Calculations on ordered Mg₀.₂Hg₀.₈S (I4̄m2, No. 119) with PBEsol (remark: without LO-TO splitting) yield a maximum zone-center phonon frequency (no LO-TO splitting) of 344 cm⁻¹.
With PET-MAD-S 1.6 (machine-learned potential), we obtain for ordered Ta₀.₅Nb₀.₅WAs₄ (Cm, No. 8) ((100) plane strained biaxially by -2%) a total energy per atom referenced to zero strain of 10.40 meV/atom and a mean biaxial stress (tension positive) of -4.846 GPa.
With PBE, we obtain for ordered In₀.₆Ga₀.₄P (I4̄m2, No. 119) (under uniaxial strain of -2.4% in the [100] direction) a conduction-band effective mass of 0.06 m0.
With SevenNet-l3i5 (machine-learned potential), we obtain for ordered Cd₀.₅Zn₀.₅SiO₃ (R3, No. 146) a second-order elastic constant C44 of 29.33 GPa, a polycrystalline Poisson's ratio ν (Hill average) of 0.289, a longitudinal sound speed in the polycrystalline material of 6.128 km/s, a transverse acoustic velocity v_T in polycrystalline form of 3.337 km/s and a Debye temperature from elastic constants of 504.6 K.
With PBEsol, we obtain for FeCo₃ (Pmm2, No. 25) ((001) plane strained biaxially by +1%) a DOS within ~0.2 eV of E_F of 1.153 states/eV per atom, an average band velocity magnitude at E_F of 2.172 10⁵ m/s, a spin polarization around the Fermi energy of -52.77 %, a largest local magnetic moment (spin contribution) of 2.377 μB, a total energy per atom referenced to zero strain of 1.773 meV/atom and a mean biaxial stress (tension positive) of 3.091 GPa.
With r²SCAN, we obtain for ordered Mg₀.₅Cd₀.₅SnS₂ (Cmmm, No. 65) (under 6 GPa) a longest Sn bond length in the first coordination shell of 2.724 Å and a relative change in volume ΔV/V_0 of -7.497 %.
Calculations on PbSbO₃ (Fm3̄m, No. 225) with r²SCAN (remark: doubtful: it includes the strain energy of another functional's geometry) yield a formation enthalpy of -1.33 eV atom⁻¹.
Calculations on La2ZnSiO6 (P4/mmm) with MACE-MPA-0+D3(BJ) (machine-learned potential) (remark: without LO-TO splitting) yield a maximum zone-center phonon frequency (no LO-TO splitting) of 866 cm⁻¹.
Calculations on ordered Ga₀.₅Al₀.₅N (P3m1, No. 156) ((112̄0) plane strained biaxially by +0.75%) with PBE yield a lowest ω_opt(Γ) (< 0 if imaginary) of 181.5 cm⁻¹, an ε_∞ (isotropic average) of 5.202 and a long-wavelength index of refraction (isotropic average) of 2.281. Measurements on Ga0.5Al0.5N (alloy, P63mc) find an electronic permittivity of 4.4 (film, in the basal plane, infrared ellipsometry).
With PBE, we obtain for SrBeTiPb2 (P4/nmm) a spin polarization around the Fermi energy of -8.36 %.
Calculations on ordered AlP₀.₂₅As₀.₇₅ (Pmm2, No. 25) with PBEsol yield a compression modulus of 76 GPa.
With PET-MAD-S 1.6 (machine-learned potential), we obtain for rutile tin(IV) oxide a compression modulus of 201 GPa. Measurements on it find a bulk modulus of 205 GPa.